First-principles data

- tetragonal Zr<sub>2</sub>N<sub>2</sub>Po in P4<sub>2</sub>/nmc: r2SCAN volume 20 Å³ per atom
- triclinic PbAu<sub>7</sub>TcSb<sub>7</sub>F<sub>48</sub> in P1: r2SCAN+rVV10 volume 15 Å³ per atom
- tetragonal Zr<sub>5</sub>In<sub>4</sub> in I4/mmm, treated as non-magnetic: r2SCAN volume 23 Å³ per atom
- orthorhombic CaLu<sub>2</sub>ZrTe<sub>6</sub> in Fdd2: r2SCAN+rVV10 volume 33 Å³ per atom
- monoclinic AgAl<sub>12</sub>O<sub>18</sub> in P2/m: r2SCAN volume 11 Å³ per atom
- tetragonal ZnMoO<sub>4</sub> in I-4: r2SCAN+U volume 25 Å³ per atom [experimental value: ZnMoO4 (P-1): volume 14.27 Å³/atom (diffraction)]
- TaMoSi2N5 in P-6m2: r2SCAN volume 11 Å³ per atom
- monoclinic Na<sub>2</sub>CaCu<sub>2</sub>Ge<sub>2</sub>Se<sub>6</sub> in C2: r2SCAN+rVV10 volume 24 Å³ per atom
- orthorhombic Tl<sub>2</sub>HfO<sub>3</sub> in Cmcm: PBEsol volume 18 Å³ per atom
- triclinic LiGdHg<sub>14</sub>Be<sub>4</sub>Se<sub>20</sub> in P1: r2SCAN+rVV10 volume 26 Å³ per atom
- orthorhombic MgSiP<sub>2</sub> in Pna2<sub>1</sub>: r2SCAN+rVV10 volume 21 Å³ per atom [experimental value: MgSiP2 (I-42d): volume 20.65 Å³/atom (diffraction)]
- Hf3BN in R-3m: r2SCAN volume 15 Å³ per atom
- hexagonal Hf<sub>18</sub>C<sub>12</sub>Te<sub>5</sub> in P-62m: r2SCAN volume 16 Å³ per atom
- hexagonal YSi<sub>2</sub> in P6/mmm: r2SCAN+rVV10 volume 19 Å³ per atom [experimental value: volume 17.71 Å³/atom (diffraction)]
- trigonal ZnTa<sub>2</sub>O<sub>6</sub> in P-3: r2SCAN volume 12 Å³ per atom [experimental value: ZnTa2O6 (Pbcn): volume 11.32 Å³/atom (diffraction)]
- orthorhombic CsBeScSe<sub>3</sub> in Cmcm: r2SCAN volume 27 Å³ per atom
- monoclinic LiInHfZrS<sub>6</sub> in C2/c: r2SCAN+rVV10 volume 22 Å³ per atom
- tetragonal RbPb<sub>2</sub>I<sub>5</sub> in I4/mcm: vdW-DF3-opt2 volume 38 Å³ per atom
- tetragonal KNaTl<sub>2</sub>Te<sub>4</sub> in P4/mcc: r2SCAN+rVV10 volume 33 Å³ per atom
- trigonal SiC in P3: r2SCAN volume 10 Å³ per atom [experimental value: SiC (24-layer polytype, R3m): volume 10.37 Å³/atom (diffraction)]
- tetragonal VW<sub>4</sub>Ge in I4/mmm: r2SCAN volume 16 Å³ per atom
- tetragonal Cu<sub>2</sub>PdMoTe<sub>4</sub> in P-42m: r2SCAN volume 26 Å³ per atom
- cubic Fe<sub>7</sub>Ni<sub>16</sub>B<sub>6</sub> in F-43m: r2SCAN volume 10 Å³ per atom
- tetragonal RhIrCu<sub>2</sub> in P4/nmm: r2SCAN volume 13 Å³ per atom
- orthorhombic PbTe<sub>2</sub> in Pnnm: r2SCAN+rVV10 volume 38 Å³ per atom
- orthorhombic Li<sub>2</sub>In<sub>5</sub>As<sub>3</sub>Te<sub>4</sub> in Cmc2<sub>1</sub>: r2SCAN+rVV10 volume 30 Å³ per atom
- Mn3Si in Fm-3m: r2SCAN volume 11 Å³ per atom [experimental value: volume 11.71 Å³/atom (diffraction)]
- NaBa4Lu3H6O6 in R-3: r2SCAN volume 17 Å³ per atom
- LiSc5Hf2(AsO4)8 in I-42m: r2SCAN volume 12 Å³ per atom
- cubic Na<sub>4</sub>Pt<sub>6</sub>Ga<sub>7</sub> in Im-3m: r2SCAN volume 17 Å³ per atom
- tetragonal NaSr<sub>2</sub>Th<sub>2</sub>Os<sub>6</sub>Si<sub>6</sub> in I4/mmm: r2SCAN volume 21 Å³ per atom
- trigonal ZrPtB in P-3m1, treated as non-magnetic: r2SCAN volume 14 Å³ per atom